DFT results

r²SCAN gives MnSb2 (Pa-3) a cell volume per atom of 24.3 A^3/atom.
r2SCAN+U gives WSiO₃ (Pmma, #51) a cell volume per atom of 13.3 A^3/atom.
r²SCAN gives Na4WO5 (P-1) a cell volume per atom of 11.9 A^3/atom.
r²SCAN gives Sr3Y2Sb4 (R3c) a cell volume per atom of 33.6 A^3/atom.
r2SCAN+rVV10 gives Au2RuTe3 (C2/c) (no spin) a cell volume per atom of 22.5 A^3/atom.
r²SCAN predicts that ScVO₃ (Pnma, #62) has a cell volume per atom of 10.2 A^3/atom.
r2SCAN+rVV10 predicts that PtSi2O6 (P-1) has a cell volume per atom of 13.2 A^3/atom.
r²SCAN predicts that Y₂NbO₅ (Pnma, #62) has a cell volume per atom of 14.0 A^3/atom.
r2SCAN+rVV10 gives Rb5Zr4F21 (P21) a cell volume per atom of 16.1 A^3/atom. When it is measured, the volume is 16.77 Å³/atom (diffraction).
r²SCAN predicts that CuFeSe₂ (copper iron selenide) (I4̄2d, #122) has a cell volume per atom of 21.1 A^3/atom. In the lab, CuFeSe2 (P-42c) shows a volume of 21.12 Å³/atom (diffraction).
r²SCAN predicts that RbBa₅Fe₅WO₁₆ (P6₃mc, #186) has a cell volume per atom of 14.9 A^3/atom.
r2SCAN+rVV10 gives O′-phosphorus pentoxide a cell volume per atom of 12.2 A^3/atom. Experiment gives P2O5 (Pnma) a volume of 11.50 Å³/atom (233 K, diffraction).
r²SCAN gives Y5Ni2 (C2/c) a cell volume per atom of 25.7 A^3/atom.
r²SCAN predicts that HfV₂Co (R3̄m, #166) has a cell volume per atom of 14.7 A^3/atom.
r2SCAN+rVV10 gives BiAl₃Te₆ (P1, #1) a cell volume per atom of 32.8 A^3/atom.
r2SCAN+rVV10 gives Pb₃O₂ (R3̄m, #166) a cell volume per atom of 24.2 A^3/atom.